Computed values

Q: What does DFT-r2SCAN give for a substitutional germanium impurity at the arsenic site (site 2 of 3) in Ga$_{7}$P$_{4}$As$_{3}$ in Cm (1 in 9)?
A: The lattice constant a is 6.785 Å, the lattice constant b is 3.919 Å, the lattice constant c is 22.52 Å, the mean distance from the doped site to its 4 nearest neighbours is 2.403 Å and the change in volume per atom is 0.049 %.

Task: estimate the DFT-r2SCAN result for AuAg$_{2}$Sn in P4/mmm.
Answer: lattice constant a 4.153 Å and lattice constant c 4.382 Å

Task: estimate the DFT-r2SCAN result for a substitutional iron impurity at the aluminum site (6-fold site) in Pt$_{2}$Al$_{3}$ in P-3m1 (1 in 18).
Answer: lattice constant a 4.209 Å, lattice constant c 5.196 Å, mean distance from the doped site to its 6 nearest neighbours 2.582 Å and change in volume per atom 0.037 %

Q: What does DFT-r2SCAN give for a substitutional aluminum impurity at the arsenic site in Pd$_{7}$ZnAs$_{2}$Te$_{2}$ in I4/mmm (1 in 4)?
A: The lattice constant a is 3.933 Å, the lattice constant c is 29.17 Å, the mean distance from the doped site to its 5 nearest neighbours is 2.473 Å and the change in volume per atom is -0.269 %.

Q: What does DFT-PBEsol give for Ag substituting for Mn in MnO in R-3m (under -3.6% of biaxial strain in the (0001) plane, 1 in 14)?
A: The lattice constant a is 3.033 Å, the lattice constant c is 7.683 Å, the mean distance from the doped site to its 6 nearest neighbours is 2.418 Å and the change in volume per atom is 1.109 %.

Q: What does DFT-r2SCAN give for a substitutional mercury impurity at the gallium site (next to 2 P and 2 Sb) in ordered In$_{0.6}$Ga$_{0.4}$P$_{0.6}$Sb$_{0.4}$ in Cm (1 in 6)?
A: The lattice constant a is 14.16 Å, the lattice constant b is 4.160 Å, the lattice constant c is 10.44 Å, the mean distance from the doped site to its 4 nearest neighbours is 2.670 Å and the change in volume per atom is 0.837 %.

Task: estimate the DFT-r2SCAN result for a substitutional silicon impurity at the nitrogen site in hexagonal beta-CuCNS (1 in 8).
Answer: lattice constant a 3.777 Å, lattice constant c 11.12 Å, mean distance from the doped site to its nearest neighbour 1.640 Å and change in volume per atom 1.393 %

Task: estimate the DFT-PBEsol result for Ca$_{2}$ZnNBi in P4/mmm.
Answer: lattice constant a 4.982 Å, lattice constant c 4.053 Å, density 6.083 g/cm³, mean distance to the nearest neighbour 2.449 Å and mean distance from Bi to its 12 nearest neighbours 3.315 Å

Task: estimate the DFT-PBEsol result for a substitutional copper impurity at the manganese site in MnFePd$_{3}$Ni$_{3}$ in P4mm (1 in 4).
Answer: lattice constant a 3.717 Å, lattice constant c 7.207 Å, mean distance from the doped site to its 12 nearest neighbours 2.648 Å and change in volume per atom -0.445 %

Task: estimate the DFT-HSE06 result for Ga$_{4}$SiO$_{8}$ in C2/m.
Answer: lattice constant a 12.32 Å, lattice constant b 2.940 Å, lattice constant c 9.309 Å, density 5.312 g/cm³, mean distance to the nearest neighbour 1.818 Å and β of the conventional cell 126.3 °

Q: What does DFT-PBEsol give for a (110)-oriented slab of Pb$_{3}$SnSe$_{4}$ (about 12 Å thick ({100} on the underlying cubic axes))?
A: The lattice constant a is 6.055 Å, the lattice constant b is 12.16 Å, the mean distance to the nearest neighbour is 2.850 Å and the height between the outermost atoms is 9.077 Å.

Q: What does DFT-r2SCAN give for Ir7Rh in Fm-3m?
A: The lattice constant a is 7.677 Å.

Q: What does DFT-r2SCAN give for Nb$_{2}$Mo$_{4}$IrAl in Pm?
A: The lattice constant a is 5.008 Å, the lattice constant b is 5.018 Å and the lattice constant c is 5.051 Å.

Task: estimate the DFT-r2SCAN result for a substitutional titanium impurity at the hafnium site in Hf$_{2}$Cr$_{3}$Ir in P6$_{3}$/mmc (8.33% Ti).
Answer: lattice constant a 4.921 Å, lattice constant c 8.524 Å, mean distance from the doped site to its 16 nearest neighbours 2.949 Å and change in volume per atom -0.696 %

Q: What does DFT-r2SCAN give for TiTaCo$_{2}$Al$_{4}$ in P4mm?
A: The lattice constant a is 3.832 Å and the lattice constant c is 7.836 Å.

Q: What does DFT-r2SCAN give for AgF6Fr2Ga in Fm-3m, #225?
A: The lattice constant a is 8.902 Å.

Q: What does DFT-r2SCAN give for a substitutional arsenic impurity at the silicon site in Sc$_{6}$PdSi$_{2}$ in P31m (1 in 6) (remark: doubtful: the cells may differ in a second way, such as a distortion that only some of them made, so their differences needn't come from the stated change)?
A: The lattice constant a is 7.350 Å, the lattice constant c is 3.932 Å, the mean distance from the doped site to its 9 nearest neighbours is 2.917 Å and the change in volume per atom is -0.244 %.

Task: estimate the DFT-r2SCAN result for P substituting for Sb (next to 4 Al) in GaAl4As2Sb3 in Cm (1 in 18).
Answer: lattice constant a 21.88 Å, lattice constant b 4.206 Å, lattice constant c 5.925 Å, mean distance from the doped site to its 4 nearest neighbours 2.424 Å and change in volume per atom -1.214 %

Q: What does DFT-r2SCAN give for ordered Mg$_{0.5}$Hg$_{0.5}$Te in Pmn2$_{1}$?
A: The lattice constant a is 4.629 Å, the lattice constant b is 9.191 Å, the lattice constant c is 6.509 Å, the density is 5.759 g/cm³, the mean distance to the nearest neighbour is 2.807 Å and the mean distance from Te to its 4 nearest neighbours is 2.823 Å.

Task: estimate the DFT-HSE06 result for double perovskite MgLa$_{2}$PtO$_{6}$.
Answer: lattice constant a 5.560 Å, lattice constant b 5.652 Å, lattice constant c 9.657 Å, density 7.943 g/cm³, mean distance to the nearest neighbour 2.092 Å and β of the conventional cell 125.2 °
In the lab, MgLa2PtO6 (P21/c) shows a = 5.592, b = 5.628 Å (diffraction, on the paper's own axes).

Task: estimate the DFT-r2SCAN result for Y3Si in Pnma.
Answer: lattice constant a 7.721 Å, lattice constant b 9.198 Å, lattice constant c 6.319 Å, density 4.364 g/cm³, mean distance to the nearest neighbour 2.943 Å and shortest distance between two atoms 2.926 Å

Q: What does DFT-r2SCAN give for Sr$_{2}$As in I4/mmm?
A: The lattice constant a is 4.819 Å, the lattice constant c is 16.90 Å, the density is 4.232 g/cm³, the mean distance to the nearest neighbour is 3.189 Å and the shortest distance between two atoms is 3.133 Å.

Q: What does DFT-r2SCAN give for a substitutional indium impurity at the aluminum site (site 1 of 2) in ordered Ga$_{0.4}$Al$_{0.6}$N in I4/mmm (1 in 15)?
A: The lattice constant a is 2.931 Å, the lattice constant c is 20.73 Å, the mean distance from the doped site to its 6 nearest neighbours is 2.183 Å and the change in volume per atom is 2.159 %.

Q: What does DFT-r2SCAN give for a substitutional phosphorus impurity at the tellurium site (next to 3 Cd and 1 Hg) in ordered Mg$_{0.2}$Cd$_{0.2}$Hg$_{0.6}$Te in Cm (1 in 15)?
A: The lattice constant a is 7.962 Å, the lattice constant b is 4.598 Å, the lattice constant c is 18.90 Å, the mean distance from the doped site to its 4 nearest neighbours is 2.503 Å and the change in volume per atom is -2.475 %.